DFT results

PdSr$_2$ in I4/mmm, No. 139 by rMS-RPBEl => cell volume per atom 37 A^3/atom
ScLuCS in R3m, No. 160 by r²SCAN+SOC => cell volume per atom 16 A^3/atom
SnGe$_5$C$_2$ in R3m, No. 160, biaxial ε$_∥$ = +1.5%, (0001) plane by GFN1-xTB (tight binding) => cell volume per atom 20 A^3/atom
1T-SnSe2 in P-3m1, +3% uniaxial strain along [11-20] by r²SCAN+D3(BJ) => cell volume per atom 27 A^3/atom [observed: unstrained SnSe2 (P-3m1): volume 25.64 Å³/atom (diffraction)]
CuIr$_2$Sc$_3$ in Cmmm, No. 65 by MACE-MPA-0 (machine-learned potential) => cell volume per atom 17 A^3/atom
Na2AgAsO4 in I-4 by DFT-r2SCAN => cell volume per atom 14 A^3/atom
InHfY$_2$N in P4/mmm, No. 123 by SevenNet-0 (machine-learned potential) => cell volume per atom 21 A^3/atom
HfTiPd2W2 in Imm2, +2.25% uniaxial strain along [010] by mBEEF => cell volume per atom 17 A^3/atom
InZrLu$_2$ in P4/mmm, No. 123 by DFT-HSE06 => cell volume per atom 26 A^3/atom
Ga$_2$Mn$_2$YC in P4/mmm, No. 123, -3% uniaxial strain parallel to [100] by DFT-r2SCAN => cell volume per atom 15 A^3/atom
Al$_3$CoPt$_2$ in P4/mmm, No. 123, -0.75% uniaxial strain parallel to [110] by PET-OMAD-S (machine-learned potential) => cell volume per atom 13 A^3/atom
GaInPAs in P3m1, No. 156, biaxial ε$_∥$ = -1.6%, (10$\bar{1}$0) plane by DFT-HSE06 => cell volume per atom 24 A^3/atom
ZnLaAsO in R$\bar{3}$m, No. 166 by MACE-MPA-0 (machine-learned potential) => cell volume per atom 20 A^3/atom
Ti$_2$ZrN$_3$ in P4/mmm, No. 123 by PET-OMat-S (machine-learned potential) => cell volume per atom 11 A^3/atom
CsCl-type AlRh, +2% uniaxial strain parallel to [110] by DFT-HSE06 => cell volume per atom 13 A^3/atom
NbTi$_3$N$_4$ in I4/mmm, No. 139 by GFN1-xTB (tight binding) => cell volume per atom 9 A^3/atom